Tl2Sn3O7 (space group P-1) by r²SCAN -> shear modulus μ 18 GPa, E-modulus 49 GPa
MgSeO3 (space group Pnma) by r²SCAN -> shear modulus μ 61.8 GPa, E-modulus 152 GPa
Mg2HfTa6O11 (space group P-3m1) by r²SCAN -> shear modulus μ 102 GPa, E-modulus 263 GPa
rock-salt SrO (space group Fm-3m) by r²SCAN -> shear modulus μ 60 GPa, E-modulus 148 GPa; vs experiment: shear modulus = 60.7 GPa (240 K, Hill average of single-crystal elastic constants), Young's modulus = 143 GPa (cubic, 293 K, polycrystal average from single-crystal data)
NbCo2B (space group Cmcm) by r²SCAN -> shear modulus μ 143 GPa, E-modulus 357 GPa
Li2HfO3 (space group C2/c) by r²SCAN -> shear modulus μ 69 GPa, E-modulus 173 GPa
BaHo2PdO5 (space group P4/mbm) by r²SCAN -> shear modulus μ 73 GPa, E-modulus 189 GPa
KSn2F5 (space group P3) by r²SCAN -> shear modulus μ 9 GPa, E-modulus 24 GPa
CuBe2O2F (space group P6_3/mmc) by r²SCAN -> shear modulus μ 96 GPa, E-modulus 242 GPa
diamond cubic Si (space group Fd-3m) by r²SCAN -> shear modulus μ 69 GPa, E-modulus 166 GPa; vs experiment: shear modulus = 65 GPa (single crystal, approximate), Young's modulus = 160 GPa (300 K, nominal value)
Mg3Al2O6 (space group C2/m) by r²SCAN -> shear modulus μ 128 GPa, E-modulus 306 GPa
ZnSc2Al2O7 (space group R3m) by r²SCAN -> shear modulus μ 85 GPa, E-modulus 223 GPa
Nd2O2Te (space group I4/mmm) by r²SCAN -> shear modulus μ 38.6 GPa, E-modulus 99.4 GPa
W–16Mo–4Re strained −0.5% glide, +1% normal by VASP (PBE) with the Peierls-Nabarro model -> G 150 GPa, shear elastic constant C′ 161 GPa, Peierls stress 4.21 GPa
CoAcO3 (space group Pm-3m) by r²SCAN -> shear modulus μ 106 GPa, E-modulus 264 GPa
Th3P4 (space group I-43d) by r²SCAN -> shear modulus μ 60 GPa, E-modulus 153 GPa
HfTiGa3Sb (space group Cmcm) by r²SCAN -> shear modulus μ 66 GPa, E-modulus 164 GPa
Nd2O2Se (space group I4/mmm) by r²SCAN -> shear modulus μ 29 GPa, E-modulus 77 GPa
orthorhombic NdGaO3 by r²SCAN -> shear modulus μ 90 GPa, E-modulus 232 GPa; vs experiment: shear modulus = 92.4 GPa (77 K, ultrasonic elastic constants)
CaLa2TiO6 (space group R-3) by r²SCAN -> shear modulus μ 51 GPa, E-modulus 134 GPa
scheelite SmVO4 by r²SCAN -> shear modulus μ 61 GPa, E-modulus 162 GPa
Ba2PdO3 (space group Immm) by r²SCAN -> shear modulus μ 47 GPa, E-modulus 122 GPa
Ba2RhTaO6 (space group Fm-3m) by r²SCAN -> shear modulus μ 103 GPa, E-modulus 259 GPa